Calculated properties

Formula  Symmetry  System  Method  Remark  Result  measured
CsVO3  Pbcm  on the r2SCAN structure  DD-r2SCANH with spin-orbit coupling  -  computed minimum vertical gap between the valence and conduction bands 6.47 eV  -
CsCdAuS2  Cmme  based on the r²SCAN-rVV10 crystal structure  QSGW  -  computed band gap Eg 4.2 eV  CsCdAuS2 (orthorhombic): band gap = 3.06 eV
rock-salt uranium monoxide  -  -  SCAN  in its own antiferromagnetic order  magnetic moment 0.0 μB per atom  -
Na2SrGeS4  R3c  -  optB88-vdW  -  unit-cell edge length a 23.575 Å; c 6.958 Å  a = 23.543, c = 6.946 Å (296 K, diffraction)
rock-salt europium telluride  -  -  vdW-DF-cx  -  magnetic moment 3.5 μB per atom  -
hexagonal close-packed lutetium  -  -  rev-vdW-DF2  -  magnetic moment 0.0 μB per atom  -
zinc telluride  -  -  BLYP  without LO-TO splitting  highest optical phonon frequency at Γ 152 cm⁻¹  highest zone-centre phonon = 176.8 cm⁻¹ (inelastic neutron scattering at room temperature)
Mg10Si3O14(OH)4  Pnn2  -  optB86b-vdW  -  formation energy -2.6 eV atom⁻¹  Mg10Si3O14(OH)4 (superhydrous B, Pnnm): formation enthalpy = -9328 kJ/mol (298 K, drop-solution calorimetry)
tetragonal zinc phosphide  -  -  B3LYP  -  computed minimum vertical gap between the valence and conduction bands 1.53 eV  band gap = 1.51 eV (300 K)
YBCO (Ba2YCu3O7)  -  -  rVV10  -  unit-cell edge length a 3.841 Å; unit-cell parameter b 3.948 Å; c 11.782 Å  a = 3.82, b = 3.88, c = 11.662 Å (diffraction, on the paper's own axes)
alpha-tin  -  -  r2SCAN+D3  -  cell volume per atom 35 A^3/atom  volume = 34.19 Å³/atom (diffraction)
lithium trivanadate  P21/m  -  r2SCANh  -  computed minimum vertical gap between the valence and conduction bands 3.09 eV  -
palladium silicide  P-62m  -  HSEsol  -  unit-cell edge length a 6.402 Å; c 3.465 Å  a = 6.493 Å (Fe2P type)
zircon-type YAsO4  I41/amd  -  HSE06+D3  -  computed minimum vertical gap between the valence and conduction bands 6.31 eV  -
SrAuSi3  I4mm  -  LAK  -  cell volume per atom 20 A^3/atom  -
cadmium telluride  -  -  AM05  -  incompressibility 38 GPa  bulk modulus = 42.4 GPa (zincblende)
EuBiW2O9  Pnma  -  r2SCAN+D3  -  cell volume per atom 14 A^3/atom  volume = 13.99 Å³/atom (293 K, diffraction)
orthorhombic silver sulfate  Fddd  -  r2SCAN  -  unit-cell edge length a 5.573 Å; unit-cell parameter b 10.963 Å; c 12.541 Å  a = 5.796, b = 10.224, c = 12.667 Å (diffraction, on the paper's own axes)
sillenite Bi12GeO20  -  -  vdW-DF2  -  computed band gap Eg 2.4 eV  band gap = 3.2 eV
Cu2MnAl Heusler alloy  -  -  revPBE  -  cell volume per atom 13 A^3/atom  volume = 13.17 Å³/atom (diffraction)
molybdenum pentafluoride  C2/m  -  r2SCAN+D3  D3 may have made this false  formation energy -2.7 eV atom⁻¹  formation enthalpy = -1387 kJ/mol (alkaline hydrolysis calorimetry)
LiZnPO4  Cc  -  PBE0  -  computed band gap Eg 7.0 eV  -
CePt  Cmcm  -  vdW-DF3-opt2  -  spin magnetic moment μS on the cerium atom 0.55 Bohr magnetons  -
orthorhombic GeS2  Fdd2  -  PBE  it relaxed far from the starting structure  formation energy -0.3 eV atom⁻¹  GeS2 (P21/c): formation enthalpy = -125 kJ/mol (at 298 K, by fluorine bomb calorimetry)
CsSbSe2  P21/c  -  PBE0  -  computed minimum vertical gap between the valence and conduction bands 2.83 eV  -
h-lutetium manganite  P63cm  -  BLYP  -  orientation-averaged shear modulus G 74.1 GPa; aggregate Young's modulus 191 GPa; isotropic Poisson's ratio 0.289; elastic stiffness constant C11 212 GPa; elastic stiffness constant C12 97.2 GPa; elastic stiffness constant C13 115 GPa  -
beta-ruthenium tetraphosphide  P-1  geometry: r2SCAN  HSE06 with spin-orbit coupling  -  computed band gap Eg 1.9 eV  band gap = 0.64 eV (h, triclinic, powder, 400 to 550 K, thermal gap, twice the resistivity activation energy, resistivity vs temperature)
Ba3ThSe7  Imm2  based on the r²SCAN-rVV10 crystal structure  DD-RSH-CAM with spin-orbit coupling  -  computed band gap Eg 2.1 eV  -
AlB2-type titanium diboride  -  -  vdW-DF-cx  -  unit-cell edge length a 3.027 Å; c 3.202 Å  a = 3.026 Å (hexagonal)
Ba2GdInTe5  Cmc21  on the r2SCAN+rVV10 structure  PBE0  -  computed minimum vertical gap between the valence and conduction bands 2.02 eV  -
Rb2In2(Te4O10)(TeO3)2  P-1  -  r2SCANh  -  computed minimum vertical gap between the valence and conduction bands 4.37 eV  -
NaLuS2  R-3m  on the r2SCAN structure  HSE06 with spin-orbit coupling  -  computed minimum vertical gap between the valence and conduction bands 4.28 eV  -